HSE06@PBE predicts that the LaNaTe2(10-10) surface in R-3m, #166 (4.0 Å film) has a calculated E_g^dir of 1.904 eV.
DFT-LDA gives the ordered Ga0.4Al0.6As(100) surface in Imm2, #44 (8.1 Å film) a calculated E_g^dir of 1.108 eV.
HSE06 hybrid DFT gives a (010) film of CdAs (about 8 Å thick, with Bi for the outermost As) a calculated E_g^dir of 0.816 eV.
HSE06@PBE predicts that the zinc-blende Si0.5Ge0.5(110) surface (7.8 Å film, hydrogen-capped) has a calculated E_g^dir of 1.844 eV.
As measured, bulk AlAs (zincblende, F-43m) has a smallest direct gap of 3.14 eV (300 K, transmission). DFT (PBE) gives the wurtzite aluminum arsenide(11-20) surface in P6_3mc, #186 (10.1 Å film) a calculated E_g^dir of 1.802 eV.
As measured, CaMoO4 (I41/a) has a band gap of 3.87 eV (powder, optical band gap). DFT (PBEsol) predicts that powellite (calcium molybdate) has a calculated E_g^dir of 3.354 eV.
Experiment gives bulk ZnS (4H, P63mc) a band gap of 3.85 eV. PBE0 gives the 4H-zinc sulphide(11-20) surface in P6_3mc, #186 (9.5 Å film) a calculated E_g^dir of 4.518 eV.
HSE06 hybrid DFT gives a film, in (10-10) orientation, of zinc(II) selenide (about 10 Å thick, with O for the outermost Se) a calculated E_g^dir of 2.163 eV.
optB88-vdW predicts that the Ge5Si(010) surface in Imm2, #44 (6.1 Å film, hydrogen-capped) has a calculated E_g^dir of 1.694 eV.
HSE06@PBE gives a two-dimensional structure of Mg3ICl5 in P31m, #157 (1 layer) a calculated E_g^dir of 6.149 eV.
HSE06 hybrid DFT predicts that a film, in (010) orientation, of InScYN3 (about 7 Å thick (on the ordered crystal's own axes)) has a calculated E_g^dir of 2.496 eV.
HSE06@PBE gives the ZnCdSeTe(11-20) surface in R3m, #160 (8.8 Å film) a calculated E_g^dir of 2.193 eV.
HSE03 gives the GaIn2As3(100) surface in I-4m2, #119 (8.4 Å film) a calculated E_g^dir of 1.385 eV.
PBE0@PBE predicts that ordered AlP0.25As0.75 in Cm, #8 has a calculated E_g^dir of 3.142 eV.
RPBE gives MoSeTe in P-3m1, #164 a calculated E_g^dir of 1.264 eV.
r2SCAN meta-GGA predicts that lead(II) sulfite in P2_1/m, #11 has a calculated E_g^dir of 3.782 eV.